According to r²SCAN, Pt3In2 (space group No. 194) has a mean atomic volume of 19 Å3/atom.
According to r2SCAN+rVV10, potassium hexabromoselenate (space group No. 225) has a theoretical density of 3.81 g/cm3, an energy above the lowest-energy combination of other phases of 8 meV atom⁻¹ and an energy of cohesion of 2.50 eV per atom.
According to r²SCAN, Ba4Zn2Ta2O11 (space group No. 139) has a heat of formation of -2.9 eV per atom.
According to HSE06, stannite-type copper cobalt germanium sulfide has a calculated bandgap of 1.9 eV.
According to HSE06 with spin-orbit coupling, BaNiP2 (space group No. 63) has a difference between the direct and fundamental band gaps (HSE06+SOC) of 0.43 eV and a HSE06 band gap reduction due to spin-orbit coupling of 0.00 eV.
At the r2SCAN+rVV10 level, BaPt3Zn5 (space group No. 63) shows a net spin moment of 0.0 μB/atom.
According to r2SCAN+rVV10, Sr(OH)2 (space group Cm) has a theoretical density of 3.48 g/cm3, an energy above the lowest-energy combination of other phases of 54 meV atom⁻¹ and an energy of cohesion of 4.42 eV per atom.
At the r²SCAN level, cristobalite silica (space group No. 92) shows a mean atomic volume of 14 Å3/atom. In the lab, it shows a volume of 14.35 Å³/atom (diffraction).
According to r2SCAN+rVV10, beta-Na2ThF6 has a calculated minimum direct band gap of 7.41 eV.
At the GGA-PBE level, LaBeSi (space group P-6m2) shows a mean atomic volume of 20 Å3/atom.
At the HSE06 level, Ag2BaSiSe4 (space group No. 121) shows a calculated minimum direct band gap of 1.84 eV.
According to GGA-PBE, NaFe2F6 (space group No. 12) has a heat of formation of -2.3 eV per atom.
According to r2SCAN+rVV10, PdTe6Cl2 (space group P21/c) has a theoretical density of 5.37 g/cm3, an energy above the lowest-energy combination of other phases of 83 meV atom⁻¹ and an energy of cohesion of 2.72 eV per atom.
At the GGA-PBE level, CsTi3Sb5 (space group No. 191) shows a theoretical density of 5.36 g/cm3, an energy above the lowest-energy combination of other phases of -5 meV atom⁻¹, an energy of cohesion of 3.79 eV per atom and a total density of states (TDOS) at E_F of 0.52 per eV per atom.
At the r2SCANh level, Li5AuO4 (space group No. 12) shows a mean atomic volume of 10 Å3/atom.
At the r²SCAN level, VRuAs (space group No. 62) shows a max. atomic moment of 1.82 Bohr magnetons, a magnetization of 0.00 T, an abs((N_↑ − N_↓)/(N_↑ + N_↓)) at E_F of 0.0 % and an energy of the lowest non-ferromagnetic order relative to the ferromagnetic state of -99 meV per magnetic atom.
According to r²SCAN, Y7ScO12 (space group No. 205) has a net spin moment of 0.0 μB/atom.
At the r²SCAN level, Ti3NbC2 (space group R-3m) shows a heat of formation of -0.7 eV per atom.
According to r2SCAN+U, Co3(PO4)2(OH)2 (space group P-1) has a theoretical density of 3.92 g/cm3.
According to r2SCAN+U+rVV10, CaMn4O8 (space group P-1) has a max. atomic moment of 3.28 Bohr magnetons, a magnetization of 0.00 T and an energy of the lowest non-ferromagnetic order relative to the ferromagnetic state of -27 meV per magnetic atom.
According to HSE06, SnSe (space group P63mc) has a calculated bandgap of 0.3 eV. Measurements on SnSe (Pnma) find a band gap of 0.9 eV (indirect).
According to r²SCAN, Hg3TeI4 (space group P1) has a heat of formation of -0.3 eV per atom.
At the r2SCAN+rVV10 level, Fe2O2F (space group No. 15) shows a net spin moment of 0.0 μB/atom.
At the r2SCAN+D4 level, LiAgTe2F10 (space group No. 2) shows an energy above the lowest-energy combination of other phases of 12 meV atom⁻¹.
According to HSE06, Lu3O4Cl (space group R-3m) has a heat of formation of -3.4 eV per atom.
According to GW (G0W0 from r2SCAN), Li2ScTa2N5 (space group No. 12) (start: r²SCAN) has a calculated bandgap of 1.2 eV.
According to r²SCAN, beryllium carbonate (space group No. 91) has a theoretical density of 2.27 g/cm3, an energy above the lowest-energy combination of other phases of -50 meV atom⁻¹ and an energy of cohesion of 6.05 eV per atom.
According to GGA-PBE, C15 GdNi2 has a theoretical density of 9.74 g/cm3, an energy above the lowest-energy combination of other phases of -20 meV atom⁻¹, an energy of cohesion of 4.81 eV per atom and a total density of states (TDOS) at E_F of 0.38 per eV per atom.
According to r²SCAN, lead bismuth oxybromide (space group No. 63) has a mean atomic volume of 21 Å3/atom.
At the r²SCAN level, Li2CN2 (space group I4/mmm) shows a theoretical density of 1.53 g/cm3, an energy above the lowest-energy combination of other phases of -367 meV atom⁻¹ and an energy of cohesion of 4.83 eV per atom. Measurements on Li2CN2 (I4/mmm) find a density of 1.51 g/cm³ (tetragonal).
According to r²SCAN, LiRuZnSn (space group No. 216) has a theoretical density of 8.02 g/cm3, an energy above the lowest-energy combination of other phases of 54 meV atom⁻¹, an energy of cohesion of 3.35 eV per atom and a total density of states (TDOS) at E_F of 0.45 per eV per atom.
According to GGA-PBE, Ge(TeO3)2 (space group No. 14) has a net spin moment of 0.0 μB/atom.